DFT results

With DD-PBE0, we obtain for MgCd7SSe7 (P3m1, no. 156) a theoretical band gap of 1.79 eV.
Calculations on NaBaP (P4/nmm, no. 129) with vdW-DF3-opt2 yield a theoretical band gap of 0.38 eV.
With GW (G₀W₀@PBE), we obtain for MgCd2S2Te (P3m1, no. 156) (at 1.5 GPa) a theoretical band gap of 0.80 eV.
Calculations on rutile vanadium dioxide (ε_biax = +1.5% in the (110) plane) with LDA yield a theoretical band gap of 0.00 eV. Experiment gives unstrained VO2 (P21/c) a band gap of 0.6 eV (298 K).
Calculations on GaAl2N3 (P4/nmm) (-1.2% biaxial strain in the (110) plane) with DD-RSH-CAM yield a theoretical band gap of 4.43 eV. As measured, GaAl2N3 (alloy, P63mc) has a band gap of 4.87 eV (film, optical transmittance and reflectance).
Calculations on MgCdSe2 (R3m, no. 160) with r2SCAN yield a theoretical band gap of 1.85 eV.
With MS2, we obtain for cubic antiperovskite Ca3GeO (uniaxial [001] strain of +0.75%) a theoretical band gap of 0.21 eV. In experiments on Ca3GeO (Imma), the optical gap is 0.8 eV (from a Tauc plot for a direct gap, at room temperature, by diffuse reflectance, on a pressed powder).
With LDA, we obtain for In3AlN4 (P-43m, no. 215) (biaxially strained by +2% in the (001) plane, cell otherwise fixed) a theoretical band gap of 0.46 eV.
With HSE06, we obtain for La2Al3Ga (Pmm2, no. 25) (lattice parameters set to La2Al3Si values) a theoretical band gap of 0.00 eV.
With HSE06, we obtain for Mg3Hf4Zr2 (P-1, no. 2) (at 4 GPa) a theoretical band gap of 0.00 eV.
Calculations on lithium niobate-type zinc metagermanate with r²SCANh yield a theoretical band gap of 3.33 eV.
Calculations on ZnIn4P4S (R3m, no. 160) with vdW-DF-C09 yield a theoretical band gap of 0.57 eV.
With PBEsol, we obtain for beta-yttrium disilicate a theoretical band gap of 4.84 eV.
Calculations on V4ZnC2S (P-6m2, no. 187) with HSE06 yield a theoretical band gap of 0.00 eV.
With HSE06, we obtain for BaCa3H4N4 (I4mm, no. 107) a theoretical band gap of 2.88 eV.
With rev-vdW-DF2, we obtain for K2InBiCl6 (R3, no. 146) (sheared by +1.12% between the [11-20] and [0001] axes) a theoretical band gap of 2.41 eV.
With HSE06, we obtain for YAuSTe (R-3m, no. 166) a theoretical band gap of 1.76 eV.
With SCAN, we obtain for RbCl2F (P4/mmm, no. 123) (uniaxial [100] strain of +0.5%) a theoretical band gap of 2.65 eV.
Calculations on K3Na6As2P (Immm) (+3% biaxial strain in the (010) plane, other dimensions held) with HSE06 yield a theoretical band gap of 1.03 eV.
Calculations on La2Al2TeSe3 (Pm) (on the lattice of La2Ga2TeSe3) with optPBE-vdW yield a theoretical band gap of 0.23 eV.
Calculations on Zr3S4Se2 (P3m1) with evGW0@r²SCAN yield a theoretical band gap of 1.52 eV.
With DD-r²SCANH, we obtain for aluminum niobate (P2/c, no. 13) a theoretical band gap of 5.38 eV.
With HSE06, we obtain for Al3Ga2Sb2As3 (Cm, no. 8) (ε_biax = -1% in the (001) plane) a theoretical band gap of 1.54 eV.
With PBEsol, we obtain for CsRbLi2Hg2Te4 (Cmm2, no. 35) a theoretical band gap of 1.51 eV.